According to vdW-DF3-opt1, a (100)-oriented surface of SrPd2GaSn (P4/nmm) (9.2-Å-thick slab) (remark: doubtful: it includes the strain energy of another functional's geometry) has a surface energy of 1.00 J/m². At the PET-MAD-S 1.6 (machine-learned potential) level, NbSeI (F-43m) shows an energy of formation of -0.96 eV per atom. At the HSE06+D3 level, ZrTeSe4 (C2/m) shows a mean spacing of the layers of 6.249 Å. According to HSE06 hybrid DFT, a (100)-oriented surface of Ca2Ni2Ge (C2/c) (8.9-Å-thick slab) has a calculated band gap of 0.00 eV. At the HSE06 hybrid DFT level, a (010)-oriented surface of Zr2ZnAl (Amm2) (6.7-Å-thick slab) shows a calculated band gap of 0.00 eV. According to HSE06 hybrid DFT, the neutral H interstitial in Ca4BiTe2I (I4/mmm) (cell size N_atoms = 32) (remark: doubtful) has a calculated widest gap near the Fermi level of 1.150 eV. At the GAM level, the (100) surface of WMo2O6 (P42/mnm) (7.4 Å film) (remark: doubtful: it includes the strain energy of another functional's geometry) shows a surface energy of 1.11 J/m². At the TM level, Rh substituting for Ni (next to 7 Al, 1 Cu and 6 Ni) in Ni6CuAl5 (C2/m) (1 in 12) shows a density of states within about 0.4 eV of the Fermi level of 0.528 states/eV per atom. At the PBEsol+DMFT level, a neutral vacancy on the As sublattice in VPd5As (P4/mmm) (cell size N_atoms = 28) shows a largest lasting moment of a d shell in the paramagnet of 1.883 μB and a largest instantaneous moment of a d shell of 2.507 μB. According to r2SCAN meta-GGA, SrLaAu3 (Cmcm) has a calculated band gap of 0.00 eV. At the PET-OMat-S (machine-learned potential) level, Sr3RuC4 (C2/m) shows an energy of formation of -0.03 eV per atom. In experiments on bulk LaNbO4 (monoclinic fergusonite, C2/c), the band gap is 4.35 eV (powder, UV-vis diffuse reflectance). At the HSE06 hybrid DFT level, a (010)-oriented surface of LaNbO4 (P2/c) (11.3-Å-thick slab) shows a calculated smallest direct gap of 5.266 eV. According to r2SCAN meta-GGA, Nb2Cu (P4/nmm) has a lattice constant a of 3.266 Å, a lattice constant c of 9.038 Å, a density of 8.592 g/cm³, a mean distance to the nearest neighbour of 2.699 Å and a shortest distance between two atoms of 2.614 Å. According to DFT-LDA, Fe substituting for Sn in Sn2Si3C2Ge3 (C2) (1 in 6) has a net spin moment of the cell of 1.939 μB and a largest spin moment on one atom of 1.885 μB. According to MACE-MPA-0 (machine-learned potential), CoPtSi (F-43m) has an energy of formation of -0.52 eV per atom. At the TASK level, CsPrS2 (R-3m) shows a density of states within about 0.2 eV of the Fermi level of 1.737 states/eV per atom, a mean Fermi velocity of 0.366 10⁵ m/s, a spin polarisation near the Fermi level of 100 % and a largest spin moment on one atom of 1.882 μB. At the PBEsol+DMFT level, A15 Mo3Sn (Pm-3n) shows a largest lasting moment of a d shell in the paramagnet of 0.080 μB and a largest instantaneous moment of a d shell of 1.767 μB. At the r2SCAN meta-GGA level, N-site P (site 2 of 6) in Y2Sc3InN6 (P3m1) (1 in every 18 substituted) shows a lattice constant a of 3.350 Å, a lattice constant c of 16.21 Å, a mean distance from the doped site to its 6 nearest neighbours of 2.499 Å and a change in volume per atom of 3.265 %. According to r2SCAN meta-GGA, Al-site Zn in NiCuAl2 (Fm-3m) (1 in every 16 substituted) has a substitution energy of 0.53 eV. At the HSE06 hybrid DFT level, the (110) surface of Mg3ZrPt2 (Pmc21) (11.2 Å film) shows a density of states within about 0.2 eV of the Fermi level of 0.459 states/eV per atom. According to WC, a (010)-oriented slab of SrWO4 (thickness ≈ 12 Å, indices referred to the ordered cell, Se substituted for the outermost O) has an electron affinity of 4.55 eV. At the GGA-PBEsol level, a neutral Ti vacancy in a sheet of SnTiO3 (30-atom cell) shows an ionization potential of 5.56 eV. At the BEEF-vdW level, a neutral vacancy on the Ti sublattice (site 4 of 4) in Ti4TaRu3Al2 (P4mm) (40-atom simulation cell, with respect to the elemental phases) (remark: doubtful: it includes the strain energy of another functional's geometry) shows a defect formation energy of 1.26 eV. At the GGA-PBEsol level, the neutral F interstitial in Hf2TiGeO8 (P2/m) (24-atom simulation cell, with respect to the elemental phases) shows a defect formation energy of 1.30 eV. At the r2SCAN meta-GGA level, Y3NiIn5 (P31m) shows a lattice constant a of 7.434 Å and a lattice constant c of 4.413 Å. In experiments on undoped Mg2SiO4 (forsterite, Pnma), the band gap is 7.8 eV. According to DD-r²SCANH, Mg-site Ga (site 1 of 2) in Mg2SiO4 (P-3m1) (1 in every 12 substituted) has a calculated widest gap near the Fermi level of 4.065 eV, a calculated gap between filled and empty levels of 3.429 eV, a net spin moment of the cell of 1 μB and a largest spin moment on one atom of 0.537 μB. According to DFT-LDA, a (100)-oriented surface of TaNbN2 (Imm2) (8.7-Å-thick slab) (remark: doubtful) has a work function of 5.03 eV. At the r²SCAN+SOC level, Cu-site Li in Ti2TaCu6 (P6/mmm) (x_Li = 5.56%) shows a density of states within about 0.4 eV of the Fermi level of 0.548 states/eV per atom. According to MACE-MPA-0 (machine-learned potential), a (001)-oriented surface of RhGe (Pnma) (12.9-Å-thick slab) has a surface energy of 1.43 J/m². At the MS0 level, Mn-site Fe (8-fold site) in Ti2WMn3 (P4/mmm) (x_Fe = 8.33%) (remark: doubtful: the average over energy may be far from the value at the Fermi level itself, and can even change the other way) shows a density of states within about 0.4 eV of the Fermi level of 0.512 states/eV per atom. At the HSE06 hybrid DFT level, a (010)-oriented surface of TlCdSb (Pnma) (9.9-Å-thick slab) shows an electron affinity of 3.54 eV. At the LDA+SOC level, the (110) surface of VMnCoSi (F-43m) (4.0 Å film) shows a density of states within about 0.2 eV of the Fermi level of 0.976 states/eV per atom, a largest spin moment on one atom of 0.205 μB and a largest orbital moment on one atom, in size of 0.003 μB.